Calculations on 6H-ZnS with GLLB-SC yield a directional harmonic mean hole mass ⟨1/m<sub>h</sub>*⟩⁻¹ of 0.447 mₑ. Measurements on ZnS (phase not stated) find a hole mass of 0.58 m_e. Calculations on SnCl<sub>2</sub>F (I4/mmm, tetragonal) (at 4 GPa) with PBEsol+D3(BJ) yield a cell volume per atom of 26.7 A^3/atom. With r2SCAN+rVV10, we obtain for α-PbO (P4/nmm, tetragonal) (uniaxial strain ε = +1% along [110]) an a-axis lattice constant of 3.999 Å, a c lattice constant of 4.969 Å, a mass per unit volume of 9.327 g cm⁻³, a mean nearest-neighbour distance of 2.320 Å, a minimum first-shell coordination distance d<sub>min</sub> of Pb of 2.320 Å and a longest Pb bond length in the first coordination shell of 2.320 Å. Experiment gives unstrained PbO (litharge (red, α, B10 type), P4/nmm) a = 3.947 Å. Experiment gives unstrained PbO (α, P4/nmm) a density of 9.13 g/cm³. With PET-MAD-S 1.6 (machine-learned potential), we obtain for Fr<sub>2</sub>PdF<sub>6</sub> (Fm-3m, cubic) a bulk modulus B of 34 GPa. Calculations on Al5N2As3 (R3m) with r2SCAN yield a calculated E<sub>gap</sub> of 0.00 eV. With MS-PBEl, we obtain for Y4AsP2Se (P2/m) a formation energy from the elements of -1.80 eV/atom. With r2SCAN, we obtain for Cu<sub>3</sub>Pb (Pmmn, orthorhombic) a density of electronic states g(E) within roughly 0.2 eV on either side of the Fermi level of 0.276 states/eV per atom. With r2SCAN, we obtain for delta′-Ti<sub>2</sub>N (ε<sub>biax</sub> = +2.25% in the (110) plane) an a-axis lattice constant of 4.146 Å, a c lattice constant of 9.063 Å, a mass per unit volume of 4.683 g cm⁻³, a mean nearest-neighbour distance of 2.076 Å, a minimum first-shell coordination distance d<sub>min</sub> of Ti of 2.076 Å and a longest Ti bond length in the first coordination shell of 2.082 Å. Experimentally, unstrained Ti2N (I41/amd) has a = 4.149, c = 8.786 Å (powder neutron diffraction). Experimentally, unstrained Ti2N (P42/mnm) has a density of 4.913 g/cm³ (X-ray density). With rev-vdW-DF2, we obtain for Sc<sub>3</sub>BiN (Pm-3m, cubic) (remark: without LO-TO splitting) a highest phonon wavenumber at q = 0 (without LO–TO splitting) of 443 cm^-1. With PBEsol, we obtain for Eu<sub>2</sub>PBr (R-3m, rhombohedral) (uniaxial strain ε = +1% along [11-20]) a c lattice constant of 20.82 Å, a mass per unit volume of 6.464 g cm⁻³, a mean nearest-neighbour distance of 2.923 Å, a minimum first-shell coordination distance d<sub>min</sub> of Br of 3.114 Å, a longest Br bond length in the first coordination shell of 3.122 Å and an average Poisson strain of -0.302 %. Measurements on unstrained Eu2PBr (anti-NaFeO2 type, R-3m) find a = 4.385, c = 21.9 Å. Calculations on MgSbTe<sub>2</sub>I (C2/m, monoclinic) with PBEsol yield a formation energy from the elements of -0.57 eV/atom. Calculations on Cs2K2Mg4Sb3As (I4mm) with HISS yield a Debye temperature (elastic) of 192.2 K. Calculations on ordered MnS<sub>0.5</sub>Te<sub>0.5</sub> (Pmc2<sub>1</sub>, orthorhombic) with r2SCAN yield a maximum spin magnetic moment on a single atom of 4.490 μB. Calculations on Sr<sub>2</sub>VS<sub>4</sub> (I4/mmm, tetragonal) with r2SCAN yield a magnetic moment per atom of 0.14 Bohr magnetons per atom. With MACE-MPA-0 (machine-learned potential), we obtain for Zr2CoNiSb2 (P-4m2) (on the lattice of Zr2CoNiBi2) an elastic constant C<sub>44</sub> of 68.40 GPa, a VRH Poisson's ratio of 0.214, a polycrystalline P-wave velocity of 5.101 km/s, an aggregate shear-wave velocity V<sub>S</sub> of 3.076 km/s and a Debye temperature (elastic) of 371.5 K. With PET-OMAD-S (machine-learned potential), we obtain for Ga<sub>3</sub>Al<sub>2</sub>N<sub>4</sub>P (R3m, rhombohedral) (uniaxial strain ε = +2.4% along [0001]) a cell volume per atom of 12.6 A^3/atom. Calculations on C<sub>6</sub>H<sub>4</sub>BrNO (P2<sub>1</sub>/c, monoclinic) (at 2 GPa) with HSE06+D3 yield a calculated E<sub>gap</sub> of 4.03 eV. Calculations on WMo<sub>2</sub>NbSe<sub>8</sub> (P3m1, trigonal) with vdW-DF2 yield a cell volume per atom of 23.9 A^3/atom. Calculations on ordered Mg<sub>0.5</sub>Cd<sub>0.25</sub>Zn<sub>0.25</sub>Te (Pmm2, orthorhombic) with DD-RSH-CAM yield a calculated E<sub>gap</sub> of 2.64 eV. Calculations on CaTiBr<sub>6</sub> (R-3, rhombohedral) with HLE17 yield an optical transition energy (median) of 3.615 eV. Calculations on Bi2Te3O10 (C2/c) with r2SCAN yield an a-axis lattice constant of 16.25 Å, a cell length b of 7.828 Å, a c lattice constant of 8.201 Å, a mass per unit volume of 6.539 g cm⁻³, a mean nearest-neighbour distance of 1.908 Å and a conventional-cell β of 110.7 degrees. Calculations on ordered MgTiIrIn<sub>0.5</sub>Al<sub>0.5</sub> (P-4m2, tetragonal) with G0W0+BSE yield an optical transition energy (median) of 2.659 eV. Calculations on Fe2Co2Pt5Au3 (Cm) with PBEsol yield an avg. NN distance at the Pt site (12 neighbors) of 2.732 Å. Calculations on Pb<sub>7</sub>Se<sub>3</sub>Te<sub>4</sub> (R-3m, rhombohedral) (R-3m site ordering, fraction of unlike pairs = 14%) with PBEsol yield a cell volume per atom of 31.2 A^3/atom.